Bi₃Se₄ (bismuth selenide) (R3̄m) by PBE+D3(BJ) -> lattice parameter a 4.323 Å, c 36.74 Å, crystal density 7.900 g/cm^3, mean nearest-neighbour (NN) spacing 2.912 Å, mean interlayer distance 12.24 Å; vs observed: a = 4.22, c = 40.4 Å (diffraction)
RbLaO₂ (rubidium lanthanum oxide) (R3̄m), N(O) defect, 1-in-14 replacement by PBE -> lattice parameter a 3.768 Å, c 19.82 Å, average nearest-neighbor distance at the 3-coordinate dopant site 2.589 Å, relative change in volume per atom 0.724 %
cubic Laves phase YFe₂ by PBE -> lattice parameter a 7.262 Å; vs observed: a = 7.363 Å
CdZn₅S₆ (cadmium zinc sulfide) (P3m1) by PBEsol -> lattice parameter a 3.830 Å, c 18.94 Å
NbSiC₂ (Cm), +1.2% biaxial strain in the (112̄0) plane, indexed on the ordered cell by PBE -> lattice parameter a 5.642 Å, lattice parameter b 3.195 Å, c 11.15 Å
α-silicon nitride (P31c), S(N) defect (site 4 of 4), 1-in-16 replacement by PBEsol -> lattice parameter a 7.851 Å, c 5.674 Å, average nearest-neighbor distance at the 3-coordinate dopant site 2.173 Å, relative change in volume per atom 2.666 %
HfZr₂TiO₈ (hafnium zirconium titanium oxide) (P2), F(O) defect (site 2 of 4), 1-in-32 replacement by r²SCAN -> lattice parameter a 5.600 Å, lattice parameter b 5.603 Å, c 5.912 Å, average nearest-neighbor distance at the 3-coordinate dopant site 2.238 Å, relative change in volume per atom 0.763 %
Ge3Si (Cm), Ga substituting for Ge (site 6 of 9), 5.56% Ga by PBE -> lattice parameter a 13.31 Å, lattice parameter b 3.991 Å, c 11.44 Å, average nearest-neighbor distance at the 4-coordinate dopant site 2.460 Å, relative change in volume per atom -0.061 %
InAlO₃ (indium aluminum oxide) (R32) by PBEsol -> lattice parameter a 5.192 Å, c 13.61 Å, crystal density 5.952 g/cm^3, mean nearest-neighbour (NN) spacing 1.973 Å, average bond length from In to its 6 closest atoms 2.181 Å
Li2GeO3 (Cmc21), Si substituting for Ge, 1 in 6 by r²SCAN -> lattice parameter a 9.545 Å, lattice parameter b 5.434 Å, c 4.823 Å, average nearest-neighbor distance at the 4-coordinate dopant site 1.647 Å, relative change in volume per atom -1.273 %
LuOI (P4/nmm), S substituting for I, 1 in 8 by PBE+D3(BJ) -> lattice parameter a 3.837 Å, c 8.988 Å, average nearest-neighbor distance at the 17-coordinate dopant site 3.607 Å, relative change in volume per atom -1.885 %
wurtzite aluminium phosphide by PBEsol -> lattice parameter a 3.862 Å, c 6.340 Å, crystal density 2.351 g/cm^3, mean nearest-neighbour (NN) spacing 2.366 Å, minimum interatomic distance 2.366 Å; vs observed: AlP (cubic, F-43m): density 2.4 g/cm³ (300 K)
KSrCO₃F (P6̄m2), P(O) defect, 1-in-18 replacement by PBEsol -> lattice parameter a 5.336 Å, c 4.671 Å, mean distance between the dopant and the closest atom 1.764 Å, relative change in volume per atom 4.251 %
InSbSeTe₂ (R3m) by r2SCAN+D3(BJ) -> lattice parameter a 4.184 Å, c 29.82 Å, crystal density 6.290 g/cm^3, mean nearest-neighbour (NN) spacing 2.919 Å, mean interlayer distance 9.941 Å
Mg2HgZn2Te5 (Cm), Li substituting for Mg (site 2 of 2), 1 in 6 by PBE -> lattice parameter a 7.812 Å, lattice parameter b 4.515 Å, c 18.67 Å, average nearest-neighbor distance at the 4-coordinate dopant site 2.711 Å, relative change in volume per atom -1.089 %
ordered MoSe₁.₅Te₀.₅ (P3̄m1) by PBE+D3(BJ) -> lattice parameter a 3.331 Å, c 25.96 Å
Ba₃HfTi₂O₉ (barium hafnium titanium oxide) (Cmm2), P(O) defect (next to 2 Hf), 1-in-18 replacement by PBEsol -> lattice parameter a 5.642 Å, lattice parameter b 16.86 Å, c 4.545 Å, average nearest-neighbor distance at the 2-coordinate dopant site 2.492 Å, relative change in volume per atom 8.520 %
ordered Hf₀.₅Zr₀.₅Se₂ (P3̄m1), P(Se) defect (site 4 of 4), 1-in-24 replacement by PBE+D3(BJ) -> lattice parameter a 3.718 Å, c 23.95 Å, average nearest-neighbor distance at the 3-coordinate dopant site 2.557 Å, relative change in volume per atom -1.566 %
InGaSc2N4 (P3m1), Sn substituting for Ga, 1 in 4 by PBEsol -> lattice parameter a 3.470 Å, c 10.75 Å, average nearest-neighbor distance at the 4-coordinate dopant site 2.151 Å, relative change in volume per atom 2.201 %
1T'-molybdenum ditelluride by r2SCAN+D3(BJ) -> lattice parameter a 6.328 Å, lattice parameter b 3.502 Å, c 13.91 Å, conventional-cell β 92.84 degrees; vs observed: a = 6.327, b = 3.475 Å (1T' monoclinic, XRD, on the paper's own axes)
antimony sulfide iodide (Pnma) by PBE+D3(BJ) -> lattice parameter a 8.434 Å, lattice parameter b 4.056 Å, c 10.11 Å; vs observed: a = 8.533, b = 4.104, c = 10.142 Å (powder, 300 K, synchrotron XRD, on the paper's own axes)
HfIr3 (Pm-3m), Mn substituting for Hf, 1 in 8 by r²SCAN -> lattice parameter a 3.924 Å, average nearest-neighbor distance at the 12-coordinate dopant site 2.691 Å, relative change in volume per atom -1.376 %
ordered Ga₀.₈Al₀.₂As (Cm) by PBE -> lattice parameter a 13.51 Å, lattice parameter b 4.077 Å, c 9.978 Å
ordered Pt₂Ge₁.₅Si₁.₅ (P6̄m2) by PBE -> lattice parameter a 4.021 Å, c 12.37 Å